Compound, Space group, System, experimental value, Method, Remark, Result
trigonal LiNbO₃, -, "copper dopant on a lithium site, dopant: Cu, 7.14%", undoped LiNbO3 (R3c): optical gap 3.85 eV (optical absorption), r2SCAN meta-GGA, -, calculated largest E_g near the Fermi energy 1.655 eV; calculated E_LUMO − E_HOMO 1.655 eV
Mn2V2Cr3Ru, Pmmm, -, -, r2SCAN meta-GGA, doubtful, isotropic Poisson ratio (VRH) 0.260; v_L (polycrystal) 5.919 km s⁻¹; transverse elastic wave velocity in the polycrystal 3.373 km s⁻¹; elastic-constant Debye temperature T_D 471.2 K
ScRu₂Ge₂, "I4/mmm, tetragonal", "gallium dopant on a germanium site, dopant: Ga, 10%", -, r2SCAN+rVV10, -, electronic density of states near the Fermi level (within about 0.4 eV) 0.535 states/eV per atom
Rh₂Ni₂AsP, "P4mm, tetragonal", "neutral arsenic monovacancy, 24-atom supercell, referenced to the pure elements", -, DFT (PBEsol), -, formation energy E_f 3.55 eV
CaZn₄Al₂, "I4/mmm, tetragonal", "(101) surface, 12.3 Å thin film", -, r2SCAN meta-GGA, -, E_vac − E_F 4.45 eV
Bi₄O₇, "P1̄, triclinic", -, -, DFT (PBEsol), -, effective mass of electrons 1.33 m₀
In₅N₂AsSb₂, "Cm, monoclinic", "(010) surface, 8.0 Å thin film", -, DFT (PBEsol), -, surface energy per unit area 0.43 J/m^2
Sr2RuCo3Ge4, C222, "Au substituting for Co (site 2 of 3), 1 in 9", -, r2SCAN meta-GGA, doubtful, energy of substitution -0.28 eV